Calculated properties

Calculations on orthorhombic Ge$_{2}$Sb$_{2}$O (Cmc2$_{1}$) with r2SCAN+D3(BJ) yield a D(E) averaged from about 0.2 eV below to about 0.2 eV above E$_{F}$ of 0.044 states/eV per atom.
With TPSS, we obtain for monoclinic InHg$_{2}$AgSe$_{3}$S (Cm) (remark: doubtful: it includes the strain energy of another functional's geometry) an energy relative to the composition-weighted average of AgHg$_{2}$InS$_{4}$ and AgHg$_{2}$InSe$_{4}$ in their Cm forms of 7.627 meV/atom.
With r2SCAN+SOC, we obtain for AuCd-type IrMo (-2% [001] uniaxial strain) a V/N of 14.6 Å3/atom. Measurements on unstrained IrMo (Pmma) find a volume of 14.64 Å³/atom (diffraction).
With LCBOP (force field), we obtain for cubic diamond (carbon) ((110) in-plane biaxial strain of +1.5%) an elastic strain energy of 9.366 meV/atom and a mean biaxial stress (tension positive) of 17.06 GPa.
With r2SCAN+D3(BJ), we obtain for orthorhombic VClBr$_{3}$ (Pmn2$_{1}$) (external pressure of 2 GPa) (remark: without LO-TO splitting) a highest-frequency Γ mode without LO–TO splitting of 475 cm^-1.
Calculations on monoclinic Ta$_{2}$PdS$_{4}$Se$_{2}$ (C2/m) with r²SCAN yield a D(E) averaged from about 0.2 eV below to about 0.2 eV above E$_{F}$ of 0.158 states/eV per atom.
With GGA-PBEsol, we obtain for orthorhombic AuCs$_{2}$As (Cmcm) a frequency of the lowest Γ-point optical mode (negative values denote imaginary frequencies) of 32.81 cm^-1.
Calculations on GdVO4 (P4/nbm) (-3% uniaxial strain along [110], other dimensions held) with GGA-PBEsol yield a mean nearest-neighbor separation of 1.828 Å, a shortest Gd–neighbor distance in the first coordination shell of 2.339 Å and a distance from Gd to its farthest first-shell neighbor of 2.373 Å.
With GGA-PBEsol, we obtain for La4Lu2O9 (P3m1) a frequency of the lowest Γ-point optical mode (negative values denote imaginary frequencies) of 46.73 cm^-1, a ⟨ε$_{∞}$⟩ of 4.830, a directionally averaged lattice thermal conductivity κ$_{L}$ at 300 K of 2.183 W/m-K, a basal-plane (⊥ c) lattice thermal conductivity at T = 300 K of 2.351 W/m-K, a lattice contribution to the c-axis thermal conductivity at 300 K of 1.846 W/m-K and a mean κ$_{lat}$ of the monoisotopic crystal at T = 300 K of 2.183 W/m-K.
Calculations on monoclinic TiTaGeSi$_{3}$ (C2) with DFT-LDA yield a V/N of 14.2 Å3/atom.
With r2SCAN+D3(BJ), we obtain for orthorhombic TeSe$_{3}$O$_{8}$ (Ama2) (-3% [010] uniaxial strain) a frequency of the lowest Γ-point optical mode (negative values denote imaginary frequencies) of 33.44 cm^-1.
With r²SCAN, we obtain for tetragonal ordered Sc$_{0.25}$In$_{0.25}$Al$_{0.5}$N (P$\bar{4}$m2) (external pressure of 7.5 GPa) a V/N of 12.1 Å3/atom.
With HSE, we obtain for tetragonal MgBaO$_{2}$ (P4/nmm) an a-axis length of 3.927 Å, a unit-cell edge length c of 7.788 Å, a mass per unit volume of 5.354 g/cm3 and a mean nearest-neighbor separation of 2.185 Å.
Calculations on tetragonal B$_{7}$PSb$_{6}$ (I$\bar{4}$m2) with r2SCAN+SOC yield an E$_{form}$ of 0.27 eV per atom.
Calculations on Ga4BP4Sb (R3m) with GGA-PBEsol yield a V/N of 19.8 Å3/atom.
With DFT-LDA, we obtain for monoclinic In$_{2}$CdTe$_{2}$Se$_{2}$ (C2) a calculated E$_{g}$^dir of 0.587 eV.
With MACE-MPA-0 (machine-learned potential), we obtain for hexagonal Sn$_{3}$SrO$_{4}$ (P$\bar{6}$2c) a V/N of 19.0 Å3/atom.
Calculations on Cd3Zn2Te5 (R3m) (+3% uniaxial strain along [11-20]) with HSE yield a calculated E$_{g}$^dir of 1.491 eV, an elastic strain energy of 4.155 meV/atom and a tension-positive uniaxial stress of 1.344 GPa. As measured, Zn0.40Cd0.60Te (alloy, F-43m) has a band gap of 1.84 eV (film, 4.5 K, exciton photoluminescence plus binding energy).
With r²SCAN, we obtain for monoclinic iron thiochromite (C2/m) (external pressure of 6 GPa) an a-axis length of 11.45 Å, a b lattice parameter of 3.124 Å, a unit-cell edge length c of 5.620 Å, a mass per unit volume of 5.265 g/cm3, a mean nearest-neighbor separation of 2.226 Å and a shortest Fe–neighbor distance in the first coordination shell of 2.226 Å. As measured, FeCr2S4 (C2/m) has a = 12.84, b = 3.44, c = 5.94 Å (X-ray diffraction, on the paper's own axes). As measured, FeCr2S4 (Cr3S4 type, C2/m) at ambient pressure has a density of 4.19 g/cm³.
With RS-DDH, we obtain for CS14 (R-3m) (at 4.5 GPa) a calculated E$_{g}$^dir of 3.486 eV.
With HSE, we obtain for monoclinic ordered Mg$_{0.5}$Zn$_{0.5}$S (Cm) a V/N of 21.3 Å3/atom.
Calculations on KAlTe2 (C2) (on the lattice of KAlSe2) with r²SCAN (remark: without LO-TO splitting) yield a highest-frequency Γ mode without LO–TO splitting of 415 cm^-1.
With WC, we obtain for tetragonal IrLaScSr$_{2}$ (P4/mmm) a D(E) averaged from about 0.2 eV below to about 0.2 eV above E$_{F}$ of 1.425 states/eV per atom.
With GGA-PBEsol, we obtain for LiMg3Sc4Pt4 (P-1) an E$_{form}$ of -0.85 eV per atom.
With HSE, we obtain for trigonal ordered Hf$_{0.5}$Ti$_{0.5}$SeTe (P3m1) ((0001) in-plane biaxial strain of -2%) a calculated bandgap energy of 0.00 eV.
With TASK, we obtain for orthorhombic Sn$_{3}$Si$_{6}$C (Imm2) ((001) in-plane biaxial strain of +3%) a D(E) averaged from about 0.2 eV below to about 0.2 eV above E$_{F}$ of 0.138 states/eV per atom.
Calculations on tetragonal cadmium germanium diphosphide (P$\bar{4}$m2) with GGA-PBEsol yield a V/N of 22.2 Å3/atom. Experimentally, CdGeP2 (I-42d) has a volume of 22.15 Å³/atom (diffraction).
Calculations on tetragonal Sn$_{2}$CdBeSb$_{4}$ (I$\bar{4}$) with r²SCAN yield a V/N of 31.4 Å3/atom.
Calculations on tetragonal ZnCu$_{2}$Cl$_{4}$ (P$\bar{4}$2m) (using the Cu$_{2}$ZnBr$_{4}$ cell parameters) with GGA-PBEsol yield a frequency of the lowest Γ-point optical mode (negative values denote imaginary frequencies) of 46.01 cm^-1.
With DFT-LDA, we obtain for orthorhombic VAg$_{2}$BaS$_{4}$ (I222) (remark: doubtful: it includes the strain energy of another functional's geometry) an E$_{form}$ of -0.91 eV per atom.
Calculations on tetragonal BNT (P4mm) with LDA+U (remark: doubtful: it relaxed to a cell whose proportions differ from the given one's by over 8%) yield a V/N of 11.7 Å3/atom.
Calculations on zinc-blende magnesium telluride with GW (G0W0 from r2SCAN) yield a calculated bandgap energy of 4.03 eV. Experiment gives MgTe (F-43m) a band gap of 3.67 eV (2 K).